First-principles data

We ran DFT-r2SCAN on La5AsS4 (space group Immm) and found that its calculated Eg is 0.00 eV.
When the (01-11) face of C1 Hf2 N4 (space group P-3m1, #164) is calculated with DFT-r2SCAN, the ionization potential is 5.74 eV.
When ordered MgTe0.8Se0.2 (space group I4/mmm, #139) is calculated with DFT-r2SCAN, the rigidity modulus is 35 GPa and the elastic modulus (E) is 85 GPa.
We ran DFT-PBEsol on the (311) face of yttrium gallium nitride (Y6Ga2N) (space group Fm-3m, #225) and found that its electron work function is 3.19 eV.
We ran the RPA on formation and cohesion (on r2SCAN's orbitals) on Y2Rh2Au intermetallic (space group Cmmm, #65) and found that its atomisation energy per atom within the random phase approximation (RPA) is 5.35 eV atom⁻¹ and its RPA formation energy is -0.727 eV atom⁻¹.
When the (0001) face of rubidium sodium yttrium iodide (RbNa2YI6) (space group R3, #146) is calculated with r2SCAN+rVV10, the surface formation energy is 0.14 J/m^2.
When In4AsP3 (space group Amm2) is calculated with DFT-HSE06, the calculated minimum direct band gap is 1.11 eV.
When calcium gadolinium oxide (CaGdO2) (space group I4_1/amd, #141) is calculated with DFT-r2SCAN, the density ρ is 6.75 g/cm³, the ΔE vs. competing phases is 118 meV/atom, the atomization energy per atom is 5.99 eV atom⁻¹ and the total density of states (TDOS) at EF is 0.29 per eV per atom.
We ran DFT-r2SCAN on barium chromium arsenide (BaCr2As2) (space group I4/mmm, #139) and found that its max. atomic moment is 3.17 Bohr magnetons, its saturation magnetization is 0.00 T, its absolute value of the spin polarization at EF is 0.00 % and its E(lowest non-FM order) − E(FM) is -134 meV per magnetic atom. When it is measured, the ordered moment is 1.88 μB (ThCr2Si2 type tetragonal, for Cr, 2 K, powder neutron diffraction).
We ran DFT-HSE06 on lithium niobium oxide (LiNb2O5) (space group P-1, #2) and found that its calculated Eg is 1.30 eV.
When the (010) face of FePt5 intermetallic (space group Cmmm, #65) is calculated with r2SCAN+rVV10, the surface formation energy is 2.28 J/m^2.
We ran HSE06 with spin-orbit coupling on As1 B1 Ca3 O3 (space group P6_3/mmc, #194) and found that its calculated Eg is 3.04 eV.
When the (100) face of C15 HfW2 (space group Fd-3m, #227) is calculated with DFT-r2SCAN, the surface formation energy is 3.48 J/m^2.
When CaPdBi (space group Pnma) is calculated with DFT-r2SCAN, the orientationally averaged coefficient of linear thermal expansion αL at 300 K from fully quasiharmonic r²SCAN calculations is 18.7 ×10⁻⁶ K⁻¹ and the percentage of the positive CTE contribution offset by negative-Grüneisen modes at 300 K (r2SCAN) is 0.00 %.
We ran DFT-r2SCAN on the (101) face of barium aluminum sulfide (BaAl4S7) (space group Pmn2_1, #31) and found that its surface formation energy is 0.54 J/m^2.
We ran r2SCAN+rVV10 on the (0001) face of titanium niobium sulfide (TiNb3S6) (space group P6_322, #182) and found that its electron work function is 3.22 eV.
When La2NiCu3 (space group Pmm2) is calculated with r2SCAN+DMFT at 600 K with a fixed double counting, paramagnetic, the paramagnetic DMFT band gap is 0.0 eV, the correlation-induced mass enhancement calculated with DMFT is 1.04, the largest DMFT instantaneous on-site magnetic moment (z component) is 0.95 Bohr magnetons and the maximum single-axis long-lived local moment of the paramagnetic phase from DMFT is 0.04 Bohr magnetons.
When scandium chromium carbide (Sc3CrC4) (space group Immm, #71) (spin-paired calculation) is calculated with DFT-r2SCAN, the heat of formation is -0.46 eV atom⁻¹.
We ran HSE06+D3 on Ge3 Li1 Sb1 Te5 (space group R3m, #160) and found that its heat of formation is -0.25 eV atom⁻¹.
When D022 VPt3 (space group I4/mmm, #139) is calculated with DFT-r2SCAN, the max. atomic moment is 1.37 Bohr magnetons, the saturation magnetization is 0.00 T, the absolute value of the spin polarization at EF is 0.00 % and the E(lowest non-FM order) − E(FM) is -21.1 meV per magnetic atom. Experimentally, it has a saturation moment per atom of 0.025 μB (4.2 K, high-field magnetization to 150 kOe). Experimentally, VPt3 (phase not stated) has an ordered moment of 1 μB (for V, 1.7 K, atomically ordered).
We ran DFT-r2SCAN on Fe3Pt5 intermetallic (space group Ibam, #72) and found that its mean atomic volume is 14.4 Å³/atom.
When lithium calcium germanide (LiCa2Ge2) (space group C2/m, #12) is calculated with DFT-r2SCAN, the bulk modulus B is 43 GPa.
We ran DFT-r2SCAN on calcium molybdenum selenide (CaMo6Se8) (space group R-3, #148) and found that its heat of formation is -0.83 eV atom⁻¹.
When ZrTi2Ge (space group P42/n) is calculated with DFT-r2SCAN, the net spin moment is 0.00 μ_B/atom.
When Cu2MnI4 (space group I-42m) is calculated with DFT-r2SCAN, the density ρ is 5.08 g/cm³, the ΔE vs. competing phases is 26 meV/atom and the atomization energy per atom is 2.74 eV atom⁻¹.
When bismuth indium oxide (BiInO4) (space group Cmmm, #65) is calculated with r2SCAN+rVV10, the net spin moment is 0.00 μ_B/atom.
When sodium nickel selenide (Na2NiSe2) (space group Cmc2_1, #36) is calculated with the RPA on formation and cohesion (on r2SCAN's orbitals), the atomisation energy per atom within the random phase approximation (RPA) is 3.10 eV atom⁻¹ and the RPA formation energy is -0.90 eV atom⁻¹.
We ran DFT-r2SCAN on the (0001) face of yttrium vanadium oxide (Y6VO12) (space group R-3, #148) and found that its surface formation energy is 0.84 J/m^2.
When Sc2Fe3Ir intermetallic (space group P6_3/mmc, #194) is calculated with DFT-r2SCAN, the mean atomic volume is 15.2 Å³/atom.
We ran AFQMC on cohesion (with the RPA's size correction) on Ga1 P1 S1 Zn1 (space group R3m, #160) and found that its AFQMC cohesive energy is 3.462 eV atom⁻¹ and its relative correlation contribution to the cohesive energy is 42 %.
We ran DD-r2SCANH with spin-orbit coupling on Ba1 Mg1 O6 Sr1 W1 (space group F-43m, #216) and found that its calculated Eg is 5.26 eV.
When ScMn6Sn6 intermetallic (space group P6/mmm, #191) is calculated with DFT-r2SCAN (remark: the magnetic order is undecided), the max. atomic moment is 3.57 Bohr magnetons, the saturation magnetization is 0.00 T, the absolute value of the spin polarization at EF is 0.00 % and the E(lowest non-FM order) − E(FM) is -4 meV per magnetic atom. In experiments on ScMn6Sn6 (P6/mmm), the ordered moment is 2.15 μB (for Mn, roughly, at 2 K, by neutron diffraction).